First-principles data

Formula	Space group	Case	expt.	Theory	Remark	Result
orthorhombic Sn₂CO₆	C222, No. 21	-	-	MACE-MPA-0 (machine-learned potential)	doubtful: it relaxed to a cell whose proportions differ from the given one's by over 8%	lowest optical phonon at the zone centre (negative if imaginary) -136.9 cm⁻¹
AgBiTa4O12	P-1	-	-	PBE	-	density 6.598 g/cm³; mean distance to the nearest neighbour 1.911 Å; lattice constant a 5.696 Å; lattice constant b 7.671 Å; lattice constant c 7.713 Å; mean distance from the Ta site to its 5 nearest neighbours 1.970 Å
CsCl-type AgLi	Pm3̄m, No. 221	-	-	r2SCAN	doubtful	mean Fermi velocity 10.57 10⁵ m/s
ferroelectric orthorhombic hafnium oxide	-	at 8 GPa	HfO2 (P21/c) at ambient pressure: volume 11.53 Å³/atom (diffraction)	PET-OMAD-S (machine-learned potential)	-	volume 11 Å³/atom
orthorhombic ZnCdGe₄O₁₀	Amm2, No. 38	-	-	r2SCAN	-	lattice constant a 10.25 Å; lattice constant b 3.356 Å; lattice constant c 10.53 Å; density 5.765 g/cm³; mean distance to the nearest neighbour 1.855 Å
cubic titanium orthosilicate	F4̄3m, No. 216	-	-	BLYP	without LO-TO splitting	highest zone-center phonon 1037 cm-1
tetragonal ordered Ga₀.₅Al₀.₅Bi	P4̄m2, No. 115	+3% shear strain between [100] and [001]	-	SevenNet-0 (machine-learned potential)	-	energy relative to the unstrained cell 1.142 meV/atom; shear stress 0.359 GPa
HfSO5	Pnma	-	-	PBE	-	volume 16 Å³/atom
monoclinic AlGaO₃	Cm, No. 8	+3% biaxial strain in the (100) plane, other dimensions held	-	PBEsol	-	hole mass (harmonic mean over directions) 3.903 m_e; energy relative to the unstrained cell 21.79 meV/atom; mean in-plane stress, positive in tension 11.32 GPa
CrF2	P21/c	+2.4% biaxial strain in the (100) plane	unstrained CrF2 (monoclinic distorted rutile, P21/c): ordered moment 3.6 μB (for Cr, neutron powder diffraction)	PBEsol+U	-	largest spin moment on one atom 3.130 μB
tetragonal RuTiSr₂O₆	P4/mmm, No. 123	-	-	PBE	-	volume 12 Å³/atom
orthorhombic niobium pentoxide	Pbam, No. 55	+1% uniaxial strain along [010]	unstrained Nb2O5 (B, C2/c): refractive index 2.64 (at 632.8 nm)	r2SCAN	-	lowest optical phonon at the zone centre (negative if imaginary) 34.80 cm⁻¹; mean electronic relative permittivity 4.093; long-wavelength refractive index (mean over directions) 2.023
Mg2Zn2S3Se	P3m1	-	-	HSE06@PBE	-	calculated band gap 2.9 eV
M'-type yttrium tantalate	-	+0.8% biaxial strain in the (001) plane	unstrained YTaO4 (P2/c): volume 12.25 Å³/atom (diffraction)	MACE-MPA-0 (machine-learned potential)	-	volume 13 Å³/atom
Nb2MoS4Se2	-	sheet	-	PBE	doubtful	ionization potential 5.9 eV
Si5C3Ge2	Imm2	+3% biaxial strain in the (001) plane	-	r2SCAN	-	lattice constant a 3.425 Å; lattice constant b 17.52 Å; lattice constant c 4.798 Å; density 3.711 g/cm³; mean distance to the nearest neighbour 2.029 Å; shortest distance from Ge to its first shell of neighbours 2.292 Å
MgZn3O4	P3m1	-2.4% biaxial strain in the (11-20) plane	-	PBEsol	-	volume 12 Å³/atom
hexagonal molybdenum mononitride	P6₃/mmc, No. 194	+2% biaxial strain in the (0001) plane	-	PBE+rVV10L	-	density of states within about 0.2 eV of the Fermi level 0.426 states/eV per atom
tetragonal V₂GdLaO₆	P4/mmm, No. 123	-	-	r2SCAN	not the ground state; doubtful	magnetic moment 1.1 μB/atom
GeSb₂Se₂Te₂	-	isolated sheet, +3.6% biaxial strain in its plane	-	GLLB-SC	-	electron effective mass 0.13 m_e
triclinic chromium(II) bromide	P1̄, No. 2	+1% biaxial strain in the (001) plane	unstrained CrBr2 (monoclinic, C2/m): density 4.36 g/cm³	PBE+D3(BJ)	-	lattice constant a 3.604 Å; lattice constant b 3.928 Å; lattice constant c 6.148 Å; density 4.517 g/cm³; mean distance to the nearest neighbour 2.522 Å; shortest distance from Cr to its first shell of neighbours 2.522 Å
wurtzite CdSe	P63mc	-	electronic permittivity 6.1, refractive index 2.45	PBE+D3(BJ)	doubtful	mean electronic relative permittivity 8.070; long-wavelength refractive index (mean over directions) 2.841
orthorhombic ordered Ge₀.₅Si₀.₅O₂	Cmmm, No. 65	+2% uniaxial strain along [001]	-	PBE+D3(BJ)	-	energy relative to the unstrained cell 4.898 meV/atom; uniaxial stress, positive in tension 9.064 GPa
tetragonal ordered Ge₀.₂₅Si₀.₇₅O₂	P4̄, No. 81	+3% uniaxial strain along [100], other dimensions held	-	HSE06@PBE	-	calculated band gap 7.0 eV